rVV10 gives ZnPbSSe (space group P6<sub>3</sub>mc, hexagonal) (under 2 GPa pressure) (remark: without LO-TO splitting) a highest phonon wavenumber at q = 0 (without LO–TO splitting) of 247 cm-1.
r²SCAN gives B4 MgSe (+2.4% (10-10) biaxial strain) (remark: without LO-TO splitting) a highest phonon wavenumber at q = 0 (without LO–TO splitting) of 294 cm-1.
In experiments on unstrained C (diamond, Fd-3m), the highest zone-centre phonon is 1332 cm⁻¹ (single crystal, T2g, Raman). r²SCAN gives cubic diamond (C) (-1.5% (110) biaxial strain) (remark: without LO-TO splitting) a highest phonon wavenumber at q = 0 (without LO–TO splitting) of 1381 cm-1.
r²SCAN gives GaMnSi (space group I4/mmm, tetragonal) ((001) plane strained biaxially by +2%, remaining dimensions unchanged) (remark: without LO-TO splitting) a highest phonon wavenumber at q = 0 (without LO–TO splitting) of 464 cm-1.
HSE06+D3(BJ) predicts that NbHf<sub>2</sub>Te<sub>2</sub> (space group I4/mmm, tetragonal) (remark: without LO-TO splitting) has a highest phonon wavenumber at q = 0 (without LO–TO splitting) of 243 cm-1.
PET-OMAD-S (machine-learned potential) gives MoAs (space group P4/nmm, tetragonal) (same cell size and shape as MoSi) (remark: without LO-TO splitting) a highest phonon wavenumber at q = 0 (without LO–TO splitting) of 296 cm-1.
In experiments on unstrained Ge (4-layer polytype, P63/mmc), the highest zone-centre phonon is 299 cm⁻¹ (powder, Raman). Tersoff (force field) predicts that hexagonal-diamond Ge (applied [0001]–[11-20] shear of +1.5%) (remark: without LO-TO splitting) has a highest phonon wavenumber at q = 0 (without LO–TO splitting) of 333 cm-1.
MACE-MPA-0 (machine-learned potential) predicts that Cu<sub>4</sub>PdYb (space group F-43m, cubic) (remark: without LO-TO splitting) has a highest phonon wavenumber at q = 0 (without LO–TO splitting) of 271 cm-1.